Simulation summary

[LDA (VWN)] tetragonal SiTaTi in I4/mmm: average DOS within approximately ±0.2 eV of the Fermi level = 0.622 states/eV per atom
[r2SCAN meta-GGA] trigonal BaHInSn in P3m1: calculated bandgap = 0.6 eV
[r²SCANh+SOC] rhombohedral GaIn4P3Sb2 in R3m, -0.8% biaxial strain in the (11-20) plane: V/N = 28 Å³/atom
[optB88-vdW] HgGa2PbBr4 in C2/m: orientationally averaged effective hole mass (harmonic average) = 0.567 m_0
[HSE06 hybrid DFT] tetragonal AlBiO2S in P4mm: calculated bandgap = 3.1 eV
[r²SCAN-L] MnP-type PdSi in Pnma, -2.4% biaxial strain in the (100) plane: V/N = 15 Å³/atom; vs measured: unstrained PdSi (Pnma): volume 14.51 Å³/atom (diffraction)
[TPSS] cubic BaLa3Pd in Pm-3m: average DOS within approximately ±0.2 eV of the Fermi level = 2.320 states/eV per atom
[DFT-LDA] Hf3TaBi2P2 in P3m1: formation energy = -0.7 eV atom⁻¹
[r²SCAN+SOC] ScGeSbTe4 in R3m, -1.5% biaxial strain in the (0001) plane (remark: doubtful: the gap is so narrow that the bands may be crossed or inverted): calculated minimum direct energy gap = 0.104 eV
[HSE06 hybrid DFT] tetragonal AuInS2 in P-4m2: V/N = 24 Å³/atom
[DFT (PBEsol)] trigonal IrKTe2 in P-3m1: electron band mass = 0.27 m_0
[r²SCAN0+SOC] orthorhombic Ag2S2SnTe2Zn in Fmm2: V/N = 27 Å³/atom
[r2SCAN meta-GGA] orthorhombic ordered SnSe0.5Te0.5 in Pmm2: D_calc = 6.002 g/cm3, mean nearest-neighbor separation = 2.940 angstrom, lattice constant a = 4.347 angstrom, b-axis length = 6.226 angstrom, lattice parameter c = 4.539 angstrom, mean distance between the tin site and the 6 closest atoms = 3.143 angstrom
[HSE06 hybrid DFT] cubic IrMgTiTl in F-43m: calculated bandgap = 1.1 eV
[SevenNet-0 (machine-learned potential)] rhombohedral Pb4SSe2Te in R3m, at 2 GPa (remark: without LO-TO splitting): highest phonon wavenumber at q = 0 (without LO–TO splitting) = 190 1/cm
[HSE06 hybrid DFT] hexagonal NaPRb2 in P6_3/mmc: calculated bandgap = 0.8 eV
[DFT (PBEsol)] Li2Ga2Se3Te in C2, +2% biaxial strain in the (010) plane, other dimensions held (remark: without LO-TO splitting): highest phonon wavenumber at q = 0 (without LO–TO splitting) = 317 1/cm
[rSCAN] PtTe2 in P-3m1, -1.6% biaxial strain in the (0001) plane: calculated bandgap = 0.0 eV; vs measured: PtTe2 (layered 1T, P-3m1): band gap 0.5 eV (monolayer, scanning tunneling spectroscopy)
[optB88-vdW] rhombohedral I2Sr2Te in R-3m: bulk elastic modulus = 17 GPa
[DFT (PBEsol)] tetragonal AgLaSrY in P4mm: elastic-constant Debye temperature TD = 182.2 K
[BLYP] rhombohedral ordered Sc0.5In0.5N in R-3m: V/N = 13 Å³/atom
[r2SCAN meta-GGA] trigonal C4Si2VW in P3m1: D_calc = 6.276 g/cm3, mean nearest-neighbor separation = 1.912 angstrom, lattice constant a = 3.096 angstrom, lattice parameter c = 10.81 angstrom, mean distance between the vanadium site and the 4 closest atoms = 1.953 angstrom
[vdW-DF-cx] wurtzite CdS: V/N = 25 Å³/atom; vs measured: volume 25.12 Å³/atom (diffraction)
[MACE-MPA-0 (machine-learned potential)] tetragonal I3Li7O2 in I4/mmm: V/N = 19 Å³/atom
[HSE06 hybrid DFT] Ag3PS4 in P-43m, +1.5% biaxial strain in the (111) plane (remark: without LO-TO splitting): highest phonon wavenumber at q = 0 (without LO–TO splitting) = 500 1/cm
[DFT (PBEsol)] monoclinic ordered CdI1.5Cl1.5 in C2, +1% biaxial strain in the (001) plane: lowest optical phonon frequency at Γ (imaginary shown as negative) = 21.27 1/cm, ⟨ε∞⟩ = 3.308, n_avg (long-wavelength limit, mean over directions) = 1.819
[r2SCAN meta-GGA] monoclinic Cu2GeS3, +0.5% biaxial strain in the (010) plane: largest S–ligand distance in the first coordination shell = 2.361 angstrom, ε⊥ (normal to the (010) plane) = -0.356 %
[PET-OMAD-S (machine-learned potential)] Rb2SrCd2S4 in C2/m: lowest optical phonon frequency at Γ (imaginary shown as negative) = 43.79 1/cm
[HISS] ilmenite FeO3Ti in R-3: net magnetization = 0.8 μB/atom
[rSCAN] cubic OPb2SSr6 in Fm-3m: formation energy = -1.5 eV atom⁻¹
[DFT (PBEsol)] monoclinic H2RbSn in C2: electron band mass = 0.43 m_0
[DFT-LDA] Sc3Al2N5 in Immm: formation energy = -2.0 eV atom⁻¹